First-principles data

r²SCAN predicts that Pt8Sn (I4/mmm) (+0.8% biaxial strain in the (110) plane) has a density of states within about 0.2 eV of the Fermi energy of 0.968 states/eV per atom, a ΔE vs. the undeformed cell of 1.296 meV/atom and a mean in-plane stress σ∥ (positive = tensile) of 1.587 GPa.

r²SCAN predicts that chromium diarsenide (Pnn2, orthorhombic) (under an applied pressure of 2.5 GPa) has a largest local spin magnetic moment μ_spin of 2.732 μB.

PBE+U gives Ba5Cr2V3O14 (P1) a cell volume per atom of 15 Å³ per atom.

r2SCAN-L predicts that Ag2CuAl3 (P3m1) has a calculated Eg of 0.0 eV.

DFT-LDA predicts that ordered PbSnS1.5Te0.5 (Pmm2, orthorhombic) (-3.6% [100] uniaxial strain, lateral dimensions fixed) has a calculated Eg of 0.0 eV.

v2-sregTM gives CdZrHfC (Amm2, orthorhombic) (shear strain of +1.12% between the [100] and [010] directions) a density of states within about 0.2 eV of the Fermi energy of 0.376 states/eV per atom.

MS-B86bl predicts that Hf4ZrIr5 (P4/mmm) has a density of states within about 0.2 eV of the Fermi energy of 0.714 states/eV per atom.

GGA-PBEsol gives ordered Zn0.6Cd0.2Hg0.2Se0.2Te0.8 (Pm, monoclinic) (+3% [010] uniaxial strain, lateral dimensions fixed) (remark: doubtful: the gap is so narrow that the bands may be crossed or inverted) a calculated minimum direct band gap of 0.078 eV.

r²SCAN gives Sn4CdPbS6 (P2/m, monoclinic) (under an applied pressure of 8 GPa) a lattice constant a of 6.915 Å, a b-axis lattice constant of 3.961 Å, a c-axis length of 9.548 Å, a volumetric mass density of 6.265 g cm⁻³, a mean NN distance of 2.754 Å and a min. S–1NN distance of 2.710 Å.

PET-MAD-S 1.6+D3(BJ) (machine-learned potential) gives Ga7NP6 (I-4m2, tetragonal) a cell volume per atom of 18 Å³ per atom.

r2SCAN+D3(BJ) predicts that elpasolite cesium silver bismuth bromide (under an applied pressure of 4.5 GPa) has an electron band mass of 0.29 m_0.

rVV10 predicts that C20H8N2S4 (P2_1/c, monoclinic) (under an applied pressure of 2 GPa) has a calculated Eg of 1.8 eV.

r²SCAN predicts that Mo3Ru5 (P4/mmm, tetragonal) (lattice parameters set to W5Mo3 values) has a density of states within about 0.2 eV of the Fermi energy of 0.920 states/eV per atom.

GGA-PBEsol gives UPSe (P4/nmm, tetragonal) (+0.8% uniaxial deformation along [001]) a lattice constant a of 3.818 Å, a c-axis length of 8.157 Å, a volumetric mass density of 9.720 g cm⁻³, a mean NN distance of 2.790 Å, a min. U–1NN distance of 2.836 Å and a maximum distance from U to its first-shell neighbors of 3.062 Å. In the lab, unstrained UPSe (P4/nmm) shows a = 3.951, c = 8.185 Å (X-ray powder diffraction).

HSE predicts that Ni2ZnLu2 (Immm, orthorhombic) (-4.5% [100] uniaxial strain, lateral dimensions fixed) has a density of states within about 0.2 eV of the Fermi energy of 0.478 states/eV per atom, a ΔE vs. the undeformed cell of 19.30 meV/atom and a longitudinal stress in uniaxial tension (+) or compression (−) of -8.098 GPa.

r²SCAN predicts that In4CdP4S (R3m, rhombohedral) (under biaxial strain of -1% in the (0001) plane) has a harmonic mean of the directional hole effective masses of 0.216 m_0, a ΔE vs. the undeformed cell of 2.326 meV/atom and a mean in-plane stress σ∥ (positive = tensile) of -1.404 GPa.